First-principles data

compound  symmetry  system  functional  remark  volume [Å³/atom]  lab value
Zr3TiS8  No. 166  at 4 GPa  rVV10  -  21  -
8H-SiC  -  -  GFN1-xTB (tight binding)  -  11  volume 10.34 Å³/atom (8-layer polytype, diffraction)
V3Mo5  No. 123  -1% biaxial strain in the (001) plane  HSE06 hybrid DFT  -  14  -
BaSrGa2Ge2  No. 99  -  DFT-LDA  -  26  -
LaNiAl3  No. 119  -  r2SCAN meta-GGA  -  19  -
Sc3HfAl2C2  P3m1  -  LAK  -  18  -
RuZn3  Pmmm  -  DFT (PBEsol)  -  14  RuZn3 (I4/mmm): volume 13.80 Å³/atom (293 K, diffraction)
CsYSe2  No. 166  -  r²SCAN-L  -  32  -
SrCuBiS3  Cmcm  -  r2SCAN meta-GGA  -  23  -
SnSi2Ge3  No. 156  -  PET-OMAD-S (machine-learned potential)  -  23  -
TiMo2TaSi4  No. 25  +3% uniaxial strain along [010]  HISS  -  15  -
V3Au2  No. 139  -  HSE06 hybrid DFT  -  15  -
Cs2SnSe3  No. 63  -  AM05  -  39  Cs2SnSe3 (C2/m): volume 41.20 Å³/atom (diffraction)
Os2N  No. 194  -  HSE06 hybrid DFT  -  11  -
Ta2WNb  F-43m  -  r2SCAN meta-GGA  -  17  -
CuMnAs  No. 129  -  DFT (PBEsol)  not the ground state  13  -
β-BeO  -  +1.2% biaxial strain in the (001) plane  DFT (PBEsol)  -  7  unstrained BeO (P42/mnm): volume 6.97 Å³/atom (diffraction)
zinc-blende AlP  No. 216  -  DFT-LDA  -  20  -
Hf2TaSe4Te2  No. 156  -1% uniaxial strain along [1-100]  rVV10  -  26  -
B2 IrAl  No. 221  -  HSE12  -  13  -
YOBr  No. 129  -  r2SCAN meta-GGA  -  21  -
211 MAX phase Ta2AlC  -  -1.2% biaxial strain in the (10-10) plane  PET-OMAD-S (machine-learned potential)  -  14  -
Ti6InGaN2  No. 225  -  PET-OMAD-S (machine-learned potential)  -  14  -
double perovskite MgLa2GeO6  -  +3% uniaxial strain along [11-20]  DFT (PBEsol)  -  12  -
K2AcAlSe4  No. 10  -  DFT (PBEsol)  -  29  -
Cd3Mg2Se2Te3  No. 160  -  HISS  -  32  -
LaAg2Al  Fm-3m  -  optB88-vdW  -  22  -
MoN  No. 194  +2.4% biaxial strain in the (11-20) plane  SevenNet-0 (machine-learned potential)  -  10  unstrained MoN (P63mc): volume 10.01 Å³/atom (diffraction)
CaYAu2Zn2  No. 12  -  HSEsol  -  21  -
PbZnSnS3  No. 156  -  DFT (PBEsol)  -  22  -
MgSnN2  No. 122  -1% uniaxial strain along [100]  r2SCAN meta-GGA  -  14  -
Li6PO5I  F-43m  -  DFT (PBEsol)  -  11  -